DFT results

When Hf$_{2}$ZrSiO$_{8}$ in Amm2 is calculated with PET-OMAD-S+D3(BJ) (machine-learned potential), the mean atomic volume is 10.4 Å3/atom.
When SiWO5 in I4mm is calculated with LDA+U, the mean atomic volume is 14.6 Å3/atom.
We ran DFT (r2SCAN) on BaCaHf$_{2}$O$_{6}$ in Amm2 and found that its mean atomic volume is 14.2 Å3/atom.
We ran DFT-PBEsol on BaSnO$_{2}$S in P4/mmm (at p = 5 GPa) and found that its mean atomic volume is 17.0 Å3/atom.
As measured, unstrained ScN (Fm-3m) has a volume of 10.94 Å³/atom (diffraction). When rock-salt ScN ((001) biaxial strain, ε = +3%) is calculated with SevenNet-0 (machine-learned potential), the mean atomic volume is 11.9 Å3/atom.
When Ti$_{3}$AlN$_{4}$ in R$\bar{3}$m is calculated with r²SCAN+rVV10, the mean atomic volume is 9.2 Å3/atom.
When RuO2 (P42/mnm) is measured, the volume is 10.45 Å³/atom (diffraction). When fluorite RuO$_{2}$ is calculated with DFT-PBEsol, the mean atomic volume is 9.1 Å3/atom.
We ran DFT-PBEsol on Mo2CoNiSi2 in R-3m (-1% biaxial strain in the (0001) plane) and found that its mean atomic volume is 14.1 Å3/atom.
We ran PET-OMAD-S (machine-learned potential) on Mo$_{3}$CB$_{2}$ in Amm2 and found that its mean atomic volume is 10.8 Å3/atom.
We ran MACE-MPA-0 (machine-learned potential) on Tl3ClBr2 in P-6m2 and found that its mean atomic volume is 37.6 Å3/atom.
When AuCuSn$_{2}$ in P$\bar{3}$1m (+1.2% [1$\bar{1}$00] uniaxial strain) is calculated with DFT-PBEsol, the mean atomic volume is 20.5 Å3/atom.
We ran MACE-MPA-0 (machine-learned potential) on PtIr$_{3}$GeSi$_{3}$ in Pm (+2.4% [010] uniaxial strain) and found that its mean atomic volume is 15.1 Å3/atom.